Simulation summary

At the r2SCAN+rVV10 level, CaO (F-43m) shows a V/N of 18 Å^3/atom. Experiment gives CaO (Fm-3m) a volume of 13.94 Å³/atom (298 K, diffraction).
According to r²SCAN, orthorhombic Y5AlGe2 (Ama2, #40) has a V/N of 26 Å^3/atom.
At the PBEsol level, Cd(IO3)2 (P21) shows a V/N of 16 Å^3/atom. As measured, Cd(IO3)2 (P212121) has a volume of 15.86 Å³/atom (diffraction).
At the HSE06 level, Pt3Sn2Se6 (R3m) shows a V/N of 28 Å^3/atom.
At the r2SCAN+rVV10 level, monoclinic Cs4KThP3 (C2/m, #12) shows a V/N of 41 Å^3/atom.
According to r2SCAN+rVV10, cubic Cs2InAlF6 (Fm-3m, #225) has a V/N of 18 Å^3/atom.
According to r²SCAN, LuTiO3Cl (C2/m) has a V/N of 14 Å^3/atom.
According to r2SCAN+rVV10, rhombohedral LaAlH6 (R-3m, #166) has a V/N of 10 Å^3/atom.
According to r²SCAN, delta3-molybdenum mononitride has a V/N of 10 Å^3/atom. In experiments on MoN (P63mc), the volume is 10.01 Å³/atom (diffraction).
At the r²SCAN level, cubic Sc2RhIr (Fm-3m, #225) shows a V/N of 17 Å^3/atom.
At the r²SCAN level, cubic LiPdZnIn (F-43m, #216) shows a V/N of 16 Å^3/atom.
According to r²SCAN, rhombohedral silver hexafluorotantalate (R-3, #148) has a V/N of 16 Å^3/atom. Experimentally, AgTaF6 (P42/mcm) has a volume of 14.98 Å³/atom (diffraction).
According to r²SCAN, orthorhombic Ti4Tc (Pmmn, #59) has a V/N of 16 Å^3/atom.
According to optB86b-vdW, monoclinic Ta2PdS6 (C2/m, #12) has a V/N of 19 Å^3/atom. In the lab, it shows a volume of 19.25 Å³/atom (diffraction).
At the PBE level, cubic Ir2BeGa (Fm-3m, #225) shows a V/N of 13 Å^3/atom.
According to r2SCAN+rVV10, Tl2BaSnTe4 (I-42m) has a V/N of 35 Å^3/atom.
According to r2SCAN+rVV10, orthorhombic Cs3InP2 (Ibam, #72) has a V/N of 37 Å^3/atom. In experiments on Cs3InP2 (P-1), the volume is 38.09 Å³/atom (diffraction).
According to r2SCAN+rVV10, orthorhombic Rb2AgAs (Cmcm, #63) has a V/N of 32 Å^3/atom.
According to r2SCAN+rVV10, orthorhombic KLiF2 (Pbca, #61) has a V/N of 14 Å^3/atom.
At the r2SCAN+rVV10 level, tetragonal CsScPt4P2 (P4/mmm, #123) shows a V/N of 21 Å^3/atom.
At the r2SCAN+rVV10 level, rhombohedral Cs2Na2BaSb2 (R-3m, #166) shows a V/N of 39 Å^3/atom.
At the r2SCAN+rVV10 level, monoclinic LiIO2F2 (P21, #4) shows a V/N of 14 Å^3/atom.
According to r²SCAN, trigonal K3NaW2O8 (P-3m1, #164) has a V/N of 17 Å^3/atom. Experiment gives K3NaW2O8 (C2/c) a volume of 17.39 Å³/atom (293 K, diffraction).
According to r2SCAN+D4, orthorhombic CHF (Amm2, #38) has a V/N of 8 Å^3/atom.
At the r²SCAN level, tetragonal Au2Pb3Bi (P-4m2, #115) shows a V/N of 28 Å^3/atom.
According to r2SCAN+rVV10, monoclinic Li2CeBr6 (C2/m, #12) has a V/N of 28 Å^3/atom.
According to r2SCAN+rVV10, orthorhombic TlSr2BiS4 (Cmmm, #65) has a V/N of 27 Å^3/atom.
At the r2SCAN+rVV10 level, monoclinic Ge3Se2Br2 (P21, #4) shows a V/N of 26 Å^3/atom.
According to r²SCAN, tetragonal LiMn2CuAs2 (P42/nmc, #137) has a V/N of 17 Å^3/atom.
At the rev-vdW-DF2 level, orthorhombic TaBr2F2 (Immm, #71) shows a V/N of 22 Å^3/atom.
At the r²SCAN level, monoclinic MoTeO6 (Pc, #7) shows a V/N of 12 Å^3/atom.
At the r2SCAN+rVV10 level, monoclinic TaO2(ClO2) (P21, #4) shows a V/N of 13 Å^3/atom.